Computed values

At the HSE06 level, Hf2PtNiSi2 in R3m (on the lattice of Ti2PtNiSi2) shows a calculated minimum direct band gap of 1.856 eV.
According to HSE06+D3, ordered Ge0.4Sn0.6S0.4Se1.6 in P3m1 has a calculated minimum direct band gap of 1.094 eV.
According to HSE06+D3, LaFCl2 in P63/mmc (-1.6% biaxial strain in the (0001) plane) (remark: doubtful: two programs disagree under rev-vdW-DF2) has a calculated minimum direct band gap of 6.063 eV.
At the HSE06 level, Na4BaAs2 in R-3m (+1% biaxial strain in the (10-10) plane) shows a calculated minimum direct band gap of 1.151 eV, a hole effective mass (harmonic mean over directions) of 0.636 mₑ, an elastic strain energy of 1.070 meV/atom and a mean in-plane stress σ∥ (positive = tensile) of 0.560 GPa.
According to r2SCANh, C6F15P in R-3 (at 3 GPa) has a calculated minimum direct band gap of 5.962 eV.
According to HSE06, NaAgTa2N4 in P1 (at 4 GPa) has a calculated minimum direct band gap of 2.871 eV.
According to PBE0@PBE, SnSi7 in P-4m2 has a calculated minimum direct band gap of 1.447 eV.
According to HSE06, CdSnO3 in R-3c (+2% biaxial strain in the (0001) plane) has a calculated minimum direct band gap of 2.201 eV and a median optical excitation energy of 9.332 eV. When unstrained CdSnO3 (Pnma) is measured, the band gap is 3.0 eV (powder).
At the GW (G0W0 from PBE) level, a two-dimensional crystal of SnInBiTe4 shows a calculated minimum direct band gap of 1.050 eV.
At the PBEsol level, LiLuRhSb in F-43m (on the lattice of LiScRhSb) shows a calculated minimum direct band gap of 1.283 eV.
According to HSE06, LaTaO4 in Pbca has a calculated minimum direct band gap of 4.141 eV and a hole effective mass (harmonic mean over directions) of 0.939 mₑ.
At the HSE06 level, Mg2TiO4 in Imma (on the lattice of Mg2SiO4) shows a calculated minimum direct band gap of 5.362 eV.
According to PBE0, SiP in P-3m1 has a calculated minimum direct band gap of 3.333 eV. As measured, SiP (Cmc21) has a band gap of 1.71 eV.
At the WC level, CsCl-type CsBr in Pm-3m shows a calculated minimum direct band gap of 4.178 eV. Experimentally, it has a band gap of 7.3 eV.
At the SCAN level, Cs2AgRhCl6 in Fm-3m (on the lattice of Rb2AgRhCl6) shows a calculated minimum direct band gap of 1.196 eV.
At the DD-RSH-CAM level, CClP in I4mm shows a calculated minimum direct band gap of 6.797 eV.
At the HSE06 level, Sc2SeTe2 in R-3m shows a calculated minimum direct band gap of 1.751 eV.
According to vdW-DF-C09, CF4 in C2/c (at 2 GPa) has a calculated minimum direct band gap of 10.24 eV.
At the B3LYP level, C2H4Bi4 in Cc shows a calculated minimum direct band gap of 1.549 eV.
At the r2SCANh level, SrHSeBr in Cmc21 (on the lattice of BaHSeBr) shows a calculated minimum direct band gap of 4.380 eV.
According to Hartree-Fock, ordered Ga1.5Al1.5P2N in P3m1 has a calculated minimum direct band gap of 6.430 eV.
According to PBEsol, MgPbP2 in I-42d (+1.6% uniaxial strain along [001]) has a calculated minimum direct band gap of 0.401 eV.
According to vdW-DF-C09, C46H54Si2 in P-1 (remark: doubtful: the cell isn't fully relaxed) has a calculated minimum direct band gap of 1.103 eV.
According to HISS, ordered Ga0.5Al0.5Sb0.25As0.75 in P3m1 has a calculated minimum direct band gap of 1.046 eV.
According to LDA, C5H4N2O3Se2 in P-1 has a calculated minimum direct band gap of 2.403 eV.
According to LDA (VWN), h-BN in P63/mmc (-3.6% uniaxial strain along [1-100], other dimensions held) has a calculated minimum direct band gap of 3.537 eV. Experimentally, BN (hexagonal (layered), P63/mmc) has a smallest direct gap of 6.42 eV (film, 300 K, photocurrent excitation spectroscopy).
According to r2SCAN, RbAgSiCl6 in P312 has a calculated minimum direct band gap of 3.137 eV.
At the PBEsol0 level, AuAgCl6 in P312 (+0.75% biaxial strain in the (0001) plane) (remark: doubtful) shows a calculated minimum direct band gap of 1.900 eV.
At the r2SCAN level, TiSn2S6 in P-31m (on the lattice of HfSn2S6) shows a calculated minimum direct band gap of 0.513 eV.
At the HSE06 level, Sc2AlBN4 in Pm shows a calculated minimum direct band gap of 3.278 eV.
At the B3LYP level, ordered Cd0.2Hg0.8Se0.4Te0.6 in I-4m2 shows a calculated minimum direct band gap of 0.255 eV.
According to HSE06, CsMg4SbAs2 in P4/mmm has a calculated minimum direct band gap of 1.598 eV, an arithmetic mean of the Voigt and Reuss shear moduli of 14.92 GPa, a VRH Young's modulus of 37.58 GPa, an elastic tensor component C11 of 73.03 GPa, an elastic tensor component C12 of 11.16 GPa and an elastic tensor component C13 of 9.76 GPa.